Computed values

DFT-LDA run on ZrSe2 in P-3m1 finished: volume per atom = 24.0 Å3/atom
GGA-PBEsol run on B2PAs in P-4m2 finished: volume per atom = 12.6 Å3/atom
PBE+U run on Gd3Pt4Au7 in Pnnm finished: volume per atom = 20.7 Å3/atom
GGA-PBEsol run on beta-Ge3N4 finished: volume per atom = 12.6 Å3/atom
DFT-LDA run on K4TiSe4 in P-43m finished: volume per atom = 30.0 Å3/atom
PET-OMat-S (machine-learned potential) run on Ge5S3Te2 in I4/mmm finished: volume per atom = 23.3 Å3/atom
GGA-PBE run on CeNi4Si in Cmmm, +0.75% (001) biaxial strain finished: volume per atom = 14.0 Å3/atom
GGA-PBE run on La2Mn17C2 in C2/m finished: volume per atom = 12.9 Å3/atom
GGA-PBEsol run on Zn3InAlO6 in R3m finished: volume per atom = 11.9 Å3/atom
PBE+D3(BJ) run on Hg2OI in C2/c, +0.8% uniaxial strain along [100] finished: volume per atom = 25.7 Å3/atom [measured: unstrained Hg2OI (C2/c): volume 25.21 Å³/atom (diffraction)]
GGA-PBEsol run on Au2CuSn3 in C2/m, -2.4% (100) biaxial strain finished: volume per atom = 20.6 Å3/atom
optB88-vdW run on Ti in Im-3m (remark: doubtful) finished: volume per atom = 16.9 Å3/atom [measured: volume 17.68 Å³/atom (298 K, diffraction)]